Simulation summary

## B2 CoFe (Pm-3m), +2.4% uniaxial strain along [001]
PBE results
net moment: 2.27 μB/atom
lab value: unstrained CoFe (CsCl type (B2), Pm-3m): saturation moment per atom = 2.35 μB (atomically ordered)

## monoclinic ordered Hf0.25Zr0.25Ti0.5Si (Pm), +2.25% equibiaxial strain in (010)
PBEsol results
lattice constant a: 5.237 Å
lattice constant b: 3.636 Å
lattice constant c: 6.862 Å
density: 6.072 g/cm³
mean distance to the nearest neighbour: 2.538 Å
shortest distance from Hf to its first shell of neighbours: 2.654 Å

## rhombohedral YScB2O6 (R-3), +1% equibiaxial strain in (0001)
HSE03 results
calculated band gap: 6.22 eV

## Fe2PtNi (Cmmm), -3% biaxial strain in the (010) plane
MACE-MPA-0 (machine-learned potential) results
volume: 12.6 Å³/atom

## TaMo4 (R-3m)
PBEsol results
density of states within about 0.2 eV of the Fermi level: 0.824 states/eV per atom

## Cd2In2O5, two-dimensional (2D) nanosheet
HSE06@PBE results
electron affinity: 6.84 eV

## monoclinic Li7Mn4CoO12 (C2), +1% equibiaxial strain in (001)
PBEsol results
remark: not the ground state
lattice constant a: 5.072 Å
lattice constant b: 8.507 Å
lattice constant c: 9.528 Å
density: 4.238 g/cm³
mean distance to the nearest neighbour: 1.948 Å
shortest distance from Li to its first shell of neighbours: 1.998 Å

## InBAs2 (R3m)
r2SCAN results
volume: 20.8 Å³/atom

## alpha-GaPO4, P = 8 GPa
SevenNet-l3i5 (machine-learned potential) results
volume: 11.6 Å³/atom
lab value: GaPO4 (P3121) at ambient pressure: volume = 12.60 Å³/atom (173 K, diffraction)

## trigonal Ga5AlP6 (P3m1)
LAK results
calculated band gap: 2.30 eV

## monoclinic Ni3Al4 (C2/m), uniaxial strain ε = -1% along [010]
PBEsol results
volume: 14.0 Å³/atom

## Mn3Co3GaGe (P4mm), -2% uniaxial strain along [001]
PBEsol results
volume: 11.4 Å³/atom

## monoclinic ordered In0.625Al0.375P0.5As0.5 (Cm)
PBEsol results
mean electron mass: 0.07 m_e

## tetragonal GeBiSbS4 (I-4m2)
PET-OMat-S (machine-learned potential) results
volume: 24.2 Å³/atom

## cubic ordered Cd0.75Zn0.25S (P-43m), shear strain of +3% between the [001] and [110] directions
PBEsol results
energy relative to the unstrained cell: 1.958 meV/atom
shear stress: 0.907 GPa

## orthorhombic ordered NbW0.5Mo0.5Se4 (Pmm2), uniaxial strain ε = -1.5% along [001]
PBE+D3(BJ) results
calculated band gap: 0.00 eV